rhombohedral KSmSe2 in R-3m, rhombohedral (under uniaxial strain of +2% in the [11-20] direction) was studied in GGA-PBEsol, where its D(E) averaged from about 0.2 eV below to about 0.2 eV above E_F equals 2.258 states/eV per atom, its avg. Fermi velocity v_F equals 0.503 10⁵ m/s, its spin polarization P close to the Fermi level equals 99.97 %, its maximum atom-resolved spin moment equals 5.207 Bohr magnetons, its E_strained − E_unstrained equals 1.251 meV per atom and its longitudinal stress in uniaxial tension (+) or compression (−) equals 0.814 GPa.
trigonal silica in P-3m1, trigonal was studied in PET-OMat-S+D3(BJ) (machine-learned potential), where its C44 equals 8.95 GPa and its Poisson's ratio ν_H in the Hill approximation equals 0.256. Measurements on SiO2 (amorphous) find a Poisson's ratio of 0.17 (glass).
Within LDA, tetragonal TaV2Nb2Si10 in I4/mmm, tetragonal (at a pressure of 7.5 GPa) is found to have a D(E) averaged from about 0.4 eV below to about 0.4 eV above E_F of 0.372 states/eV per atom.
trigonal MnNi3Ga2 in P-3m1, trigonal (spiral magnetic structure, 120° turn angle) was studied in GGA-PBEsol (remark: doubtful), where its relative total energy (ferromagnetic start = 0) equals 7.580 meV per Mn atom.
monoclinic SnSi6C3Ge4 in Cm, monoclinic (under uniaxial strain of -0.75% in the [100] direction) was studied in r²SCAN, where its D(E) averaged from about 0.4 eV below to about 0.4 eV above E_F equals 0.156 states/eV per atom.
Within r2SCAN+rVV10, hexagonal ZnPbSn4N2 in P-6m2, hexagonal is found to have an average volume per atom of 20.4 Å³ per atom.
perovskite-type LaRh3B was studied in GGA-PBEsol, where its average volume per atom equals 15.1 Å³ per atom. In experiments on it, the volume is 15.42 Å³/atom (diffraction).
tetragonal HfNb3N2 in P4mm, tetragonal was studied in HSE, where its C33 equals 414.0 GPa, its C44 equals 101.2 GPa, its Poisson's ratio ν_H in the Hill approximation equals 0.281, its longitudinal wave velocity of the polycrystalline aggregate equals 6.271 km/s, its shear sound speed (polycrystalline) equals 3.462 km/s and its Θ_D (elastic) equals 481.2 K.
Within LDA, tetragonal FeCoIn in I4mm, tetragonal is found to have an average volume per atom of 13.2 Å³ per atom.
Within r2SCAN+D3(BJ), rhombohedral In2Al3AsSb4 in R3m, rhombohedral is found to have a calculated band gap E_g of 0.32 eV.
Within SevenNet-0 (machine-learned potential), Ni5SnSb in P4/mmm is found to have a bulk modulus B_0 of 163 GPa.
Within r2SCAN+rVV10, Pb4SnS3Te2 in R3m is found to have an average volume per atom of 28.8 Å³ per atom.